DFT results

With GGA-PBEsol, we obtain for CdMgS2 [P3m1] a static dielectric constant of 8.0.

Calculations on FeMnVTi [P4mm] (under 5 GPa) with LAK (remark: doubtful: the average over energy may be far from the value at the Fermi level itself, and can even change the other way) yield a density of states within about 0.2 eV of the Fermi level of 0.201 states/eV per atom.

Calculations on Zn3Al2Ge3N8 [Cmm2] (at 2.5 GPa) with SevenNet-0 (machine-learned potential) yield a volume of 11.6 Å³/atom.

With GGA-PBE, we obtain for a sheet of WPI (+1.5% in-plane biaxial strain) (remark: without LO-TO splitting) a highest zone-center phonon of 300 cm-1.

With GGA-PBEsol, we obtain for Sr2Tl2NP [Pmmm] (at 1 GPa) a volume of 26.5 Å³/atom.

Calculations on MoVN2 [R-3m] with GGA-PBEsol (remark: without LO-TO splitting) yield a highest zone-center phonon of 610 cm-1.

With GGA-PBEsol, we obtain for PbMgCa2Ge2 [P-4m2] (P-4m2-ordered, unlike-pair fraction 67%) an energy relative to the P-4m2 order with 100% unlike pairs of 23.07 meV/atom.

With r²SCAN+D3(BJ), we obtain for 3R-tantalum disulfide (under 0.5 GPa) a change in volume of -1.145 %.

With GGA-PBEsol, we obtain for WTa3N4 [Imm2] ((010) in-plane biaxial strain of -1%) a density of states within about 0.2 eV of the Fermi level of 0.287 states/eV per atom, an energy relative to the unstrained cell of 5.321 meV/atom and a mean in-plane stress, positive in tension of -8.134 GPa.

With r²SCAN, we obtain for galena (lead(II) sulfide) [Fm-3m] a bulk modulus of 58 GPa. As measured, it has a bulk modulus of 62.2 GPa (300 K).

Calculations on SnMg2GeN4 [Pc] (+1% [001] uniaxial strain) with GGA-PBEsol yield an electron effective mass of 0.20 m_e.

With GGA-PBE, we obtain for AlGaP2 [P-4m2] ((001) in-plane biaxial strain of -1%) a static dielectric constant of 11.5.

With GGA-PBEsol, we obtain for Ga2ZnNi [P-3m1] (under 4 GPa) a lowest optical phonon at the zone centre (negative if imaginary) of 138.1 cm⁻¹.

Calculations on HgPSe2 [R-3m] with GGA-PBE yield a formation energy of 0.10 eV/atom.

With r²SCAN, we obtain for MoSeTe [P3m1] (P3m1-ordered, unlike-pair fraction 7%) (remark: doubtful: it includes the strain energy of another functional's geometry) an energy relative to the P-6m2 order of -1.661 meV/atom.

Calculations on WMoTe4 [P21/m] (+0.8% biaxial strain in the (001) plane) with GGA-PBEsol yield a density of states within about 0.4 eV of the Fermi level of 0.343 states/eV per atom.

Calculations on chalcopyrite copper gallium telluride with HSEsol yield a theoretical band gap of 1.29 eV. When CuGaTe2 (I-42d) is measured, the band gap is 1.18 eV (chalcopyrite).

With HSE06@PBE, we obtain for Ga3InO6 [R3] a theoretical band gap of 3.80 eV. Measurements on In0.5Ga1.5O3 (alloy, monoclinic beta-Ga2O3 type (dominant), C2/m) find a band gap of 4.55 eV (film).

With PET-MAD-S 1.6 (machine-learned potential), we obtain for AuLi3Br4 [I4/mmm] a formation energy of -1.35 eV/atom.

Calculations on Na2CaSiO4 (sodium calcium orthosilicate) [I-42m] with SevenNet-0 (machine-learned potential) yield a volume of 13.0 Å³/atom. Experiment gives Na2CaSiO4 (P213) a volume of 13.08 Å³/atom (diffraction).

Calculations on TaK3O8 [I-42m] ((001) in-plane biaxial strain of +1.5%) with r²SCAN yield a lowest optical phonon at the zone centre (negative if imaginary) of 42.33 cm⁻¹, a mean electronic relative permittivity of 2.580, a long-wavelength refractive index (mean over directions) of 1.606 and a birefringence (extraordinary less ordinary index) of 0.018.

With r²SCAN, we obtain for MgO [Fm-3m] a theoretical smallest direct gap of 5.729 eV. In experiments on MgO (Fm-3m), the band gap is 7.8 eV.

Calculations on K6IrCrF12 [R-3m] with GGA-PBE yield a volume of 17.9 Å³/atom.

With PBE+D3(BJ), we obtain for Sn4Se5Te3 [P3m1] a density of 6.514 g/cm³, a mean distance to the nearest neighbour of 2.900 Å, a lattice constant a of 3.926 Å, a lattice constant c of 23.92 Å and a mean distance from the Sn site to its 6 nearest neighbours of 2.925 Å.